First-principles data

At the r²SCAN level, ZrTaNb2N4 [P3m1] (-2.4% biaxial strain in the (0001) plane) shows a V/N of 10.6 Å³/atom.

Experimentally, LuBO3 (R-3c) has a volume of 11.31 Å³/atom (diffraction). At the GGA-PBEsol level, calcite lutetium borate [No. 167] shows a V/N of 11.2 Å³/atom.

According to PET-OMat-S (machine-learned potential), Nd2Au2GaBi [No. 187] has a V/N of 25.1 Å³/atom.

As measured, unstrained Cs2O (R-3m) has a volume of 33.10 Å³/atom (diffraction). At the AM05 level, anti-CdCl2-type cesium monoxide (+1% (0001) biaxial strain) shows a V/N of 36.3 Å³/atom.

At the GGA-PBE level, HfGeSi2O8 [No. 143] shows a V/N of 19.2 Å³/atom.

According to GGA-PBEsol, cadmium diarsenide (CdAs2) [No. 98] has a V/N of 24.7 Å³/atom.

At the optB88-vdW level, 3R-niobium disulphide shows a V/N of 19.6 Å³/atom.

At the GGA-PBEsol level, ordered CdSe0.2Te0.8 [No. 82] (+1.5% axial strain in the [110] direction) shows a V/N of 32.7 Å³/atom.

According to RPBE, HfV5CN5 [P3m1] has a V/N of 9.6 Å³/atom.

According to GGA-PBEsol, Th2CeO6 [Immm] (+1.6% uniaxial strain along [001]) has a V/N of 14.0 Å³/atom.

At the LDA level, ordered Hg0.5Zn0.5Te [No. 156] shows a V/N of 30.6 Å³/atom.

According to rSCAN, KLi7O4 [P-43m] has a V/N of 10.1 Å³/atom.

When LaTaO4 (Cmc21) is measured, the volume is 13.70 Å³/atom (diffraction). According to GGA-PBE, LaTaO4 [P-4m2] has a V/N of 12.8 Å³/atom.

At the LDA level, Zn2AsBr [R3m] (+2.25% uniaxial strain along [11-20]) shows a V/N of 23.7 Å³/atom.

Measurements on LiCl (Fm-3m) at ambient pressure find a volume of 17.00 Å³/atom (diffraction). At the CHGNet 0.3.0 (machine-learned potential) level, rock-salt lithium chloride [No. 225] (under 6 GPa pressure) shows a V/N of 15.0 Å³/atom.

At the GGA-PBE level, ordered W0.5Mo0.5Zn6 [No. 166] (-1.5% (0001) biaxial strain) shows a V/N of 15.9 Å³/atom.

According to GFN1-xTB (tight binding), TiMoSe2S2 [P-6m2] (-3% biaxial strain in the (0001) plane) (remark: doubtful: it relaxed to a cell whose proportions differ from the given one's by over 8%) has a V/N of 17.7 Å³/atom.

According to GGA-PBEsol, ordered Hf0.5Zr0.5N [No. 187] (-3% axial strain in the [0001] direction) has a V/N of 11.4 Å³/atom.

According to PET-OMat-S (machine-learned potential), CuAu-ordered In0.5Ga0.5Sb has a V/N of 33.2 Å³/atom.

At the MACE-MPA-0 (machine-learned potential) level, ordered Ba0.5Sr0.5ZrO3 [No. 25] (-1.5% axial strain in the [001] direction) shows a V/N of 15.0 Å³/atom.

At the PET-MAD-S 1.6 (machine-learned potential) level, B3V3N8 [No. 174] (-4.5% axial strain in the [1-100] direction) shows a V/N of 9.5 Å³/atom.

At the SevenNet-0 (machine-learned potential) level, Cd3SSe2 [No. 156] shows a V/N of 28.7 Å³/atom.

According to GGA-PBEsol, B2 YCu has a V/N of 20.1 Å³/atom.

At the GGA-PBEsol level, Li4Pd2AgAl [No. 166] shows a V/N of 13.5 Å³/atom.

At the rev-vdW-DF2 level, Ti3ReS8 [No. 187] (under 0.5 GPa pressure) shows a V/N of 18.4 Å³/atom.

At the GGA-PBEsol level, ordered Sn0.375Ge0.375Si0.25 [No. 156] (+0.5% (11-20) biaxial strain) shows a V/N of 26.4 Å³/atom.

According to EAM (force field), AuCu2 [P-3m1] has a V/N of 13.2 Å³/atom.

Experimentally, ZnTe (F-43m) has a volume of 28.22 Å³/atom (diffraction). At the GGA-PBEsol level, zinc telluride (ZnTe) shows a V/N of 28.0 Å³/atom.

According to r²SCAN, NbAl3 [I4/mmm] has a V/N of 15.7 Å³/atom.

According to optB88-vdW, SnSi4C3Ge2 [No. 160] has a V/N of 15.6 Å³/atom.

According to RPBE, ordered Ni2Si0.5Ge0.5 [No. 187] has a V/N of 11.8 Å³/atom.

At the GGA-PBE level, ordered Si2.5Ge1.5C [No. 119] shows a V/N of 16.6 Å³/atom.